When Ni6Cu3GaSi2 (space group No. 164) is calculated with r2SCAN, the volume per atom is 11 Å³ per atom. We ran PBEsol on ThTaN3 (space group No. 62) and found that its volume per atom is 16 Å³ per atom. When ordered Mg0.6Hg0.4Se (space group No. 119) is calculated with r2SCAN+rVV10, the volume per atom is 27 Å³ per atom. We ran r2SCAN on TlAgMgHgS4 (space group No. 82) and found that its volume per atom is 25 Å³ per atom. We ran r2SCAN on SnV2O6 (space group No. 12) and found that its volume per atom is 14 Å³ per atom. When Fr2Si4O9 (space group No. 176) is calculated with r2SCAN, the volume per atom is 14 Å³ per atom. We ran r2SCAN on Pt6Al3Ge2Si (space group P21) and found that its volume per atom is 16 Å³ per atom. We ran r2SCAN on Ba8NiTa16O24(PO3)(PO4)15 (space group No. 146) and found that its volume per atom is 14 Å³ per atom. When Ti4Co9Al3 (space group No. 123) is calculated with r2SCAN, the volume per atom is 12 Å³ per atom. When Lu6Zr13N20 (space group R-3m) is calculated with r2SCAN, the volume per atom is 12 Å³ per atom. We ran r2SCAN on LaCuSi (space group P63/mmc) and found that its volume per atom is 22 Å³ per atom. When it is measured, the volume is 21.41 Å³/atom (diffraction). We ran r2SCAN on KSbP2S6 (space group P21) and found that its volume per atom is 26 Å³ per atom. Experimentally, it has a volume of 24.63 Å³/atom (293 K, diffraction).